Computed values

Calculations on TaW4S9Te (R3m) with BEEF-vdW yield a density of states within about 0.4 eV of the Fermi level of 0.167 states/eV per atom. Calculations on ScIn2Al2N5 (R3m) (on the lattice of ScIn2Ga2N5) with HSE06 hybrid DFT yield a mean distance to the nearest neighbour of 2.015 Å and a mean distance from the Al site to its 4 nearest neighbours of 1.996 Å. Calculations on Ta4Ru3 (P6/mmm) with r2SCAN meta-GGA yield a density of states within about 0.2 eV of the Fermi level of 1.356 states/eV per atom. With SOGGA, we obtain for IrRe3 (Pm-3m) a formation energy of -0.11 eV per atom. With SevenNet-0 (machine-learned potential), we obtain for Cs2TiCl2Br4 (I4/mmm) a bulk modulus of 9 GPa. Calculations on Rb2K2ZnP2 (R-3m) ([1-100] axis strained uniaxially by +1.2%) with r2SCAN meta-GGA yield a volume of 36.5 Å³ per atom. With GW (G0W0 from HSE06), we obtain for 2H-strontium nickelate (6 GPa) a theoretical smallest direct gap of 3.970 eV and a median energy of the optical transitions of 6.408 eV. With r2SCAN+D3(BJ), we obtain for In7GaSe4S4 (P3m1) an electron effective mass of 0.18 electron masses. With HSE06+D3, we obtain for C5H6N2O4 (P-1) a theoretical smallest direct gap of 4.996 eV. Calculations on Pb4SnS3Se2 (I4/mmm) with r2SCAN meta-GGA yield an electron effective mass of 0.15 electron masses. Calculations on Fe2Pt2CuNi2 (C2/m) with TM yield a magnetic moment of 1.08 μB per atom. With rVV10, we obtain for C50H48N6S2 (P-1) a density of 1.293 g/cm³, a mean distance to the nearest neighbour of 1.154 Å, a lattice constant a of 9.505 Å, a lattice constant b of 10.70 Å, a lattice constant c of 11.16 Å and a mean distance from the S site to its first shell of neighbours of 1.671 Å. With PET-OMat-S (machine-learned potential), we obtain for NpCuPO (P4/nmm) a volume of 14.5 Å³ per atom. As measured, NpCuPO (P4/nmm) has a volume of 14.57 Å³/atom (100 K, diffraction). With HSE06 hybrid DFT, we obtain for Cs2Rb2KCuSb2 (R-3m) ((10-10) in-plane biaxial strain of -2%) a volume of 40.8 Å³ per atom. With rev-vdW-DF2, we obtain for AuTlBr4 (C2/m) (remark: doubtful) a hole mass (harmonic mean over directions) of 0.993 m_e. With PET-MAD-S 1.6 (machine-learned potential), we obtain for RhTi4Al5 (P4/mmm) (remark: without LO-TO splitting) a highest zone-center phonon of 355 cm⁻¹. Calculations on W2Ru3Ni (Cm) ((100) in-plane biaxial strain of +1.2%) with GGA-PBEsol yield a density of states within about 0.2 eV of the Fermi level of 1.080 states/eV per atom, an energy relative to the unstrained cell of 5.618 meV/atom and a mean in-plane stress, positive in tension of 5.322 GPa. With r2SCAN meta-GGA, we obtain for SrMoPO2 (P4/mmm) (4 GPa) a density of states within about 0.2 eV of the Fermi level of 0.296 states/eV per atom. Calculations on CsTlSe (P4/nmm) with SCAN yield a median energy of the optical transitions of 3.938 eV. With GGA-PBEsol, we obtain for PbSnMgSe3 (I4mm) (remark: doubtful: the gap is so narrow that the bands may be inverted) an electron effective mass of 0.21 electron masses. Calculations on Na3CrO8 (I-42m) with PBEsol+DMFT yield a largest lasting moment of a d shell in the paramagnet of 1.112 μB and a largest instantaneous moment of a d shell of 1.834 μB. With rev-vdW-DF2, we obtain for Mo3VS2Se6 (Pm) ((001) in-plane biaxial strain of -1.2%) a volume of 19.2 Å³ per atom. Calculations on YFeCd5 (P4/mmm) (on the lattice of YFeIn5) with GGA-PBEsol yield a transverse speed of sound in a polycrystal of 1.748 km/s and an elastic Debye temperature of 208.8 K. Calculations on Ga2Sb2Se3Te3 (P2/m) with r2SCAN+D3(BJ) yield a bulk modulus of 33 GPa. With HISS+SOC, we obtain for Mg3La3IrPd2 (P-62m) a density of states within about 0.2 eV of the Fermi level of 0.543 states/eV per atom. Calculations on Zr8In4GaSn3 (I4/mmm) with WC (remark: doubtful: it includes the strain energy of another functional's geometry) yield a formation energy of -0.45 eV per atom. Calculations on VS3 (Cmcm) with HSE06+D3(BJ) (remark: not the ground state; doubtful: a missing or small moment may come from starting with too little spin, or none) yield a theoretical band gap of 0.00 eV. Calculations on TaTi2S2Se4 (Cm) (under biaxial strain of -1.5% in the (001) plane, other dimensions fixed) with HSE06+D3(BJ) yield a density of states within about 0.2 eV of the Fermi level of 0.316 states/eV per atom. With GFN1-xTB (tight binding), we obtain for elemental tin (Sn) (Cmcm) ((001) in-plane biaxial strain of +1.5%) an energy relative to the unstrained cell of 3.885 meV/atom and a mean in-plane stress, positive in tension of 1.075 GPa. With HLE17, we obtain for MgCd4S3Te2 (R3m) ([0001] axis strained uniaxially by +3%) a theoretical band gap of 0.84 eV. Calculations on PdPtCu2O4 (P2/m) ([001] axis strained uniaxially by -1%) with GGA-PBEsol yield a density of states within about 0.2 eV of the Fermi level of 0.737 states/eV per atom and a uniaxial stress, positive in tension of -2.995 GPa. Calculations on Sn2SSe (P-4m2) with GGA-PBEsol yield a density of states within about 0.2 eV of the Fermi level of 0.541 states/eV per atom and a mean Fermi velocity of 5.331 10⁵ m/s.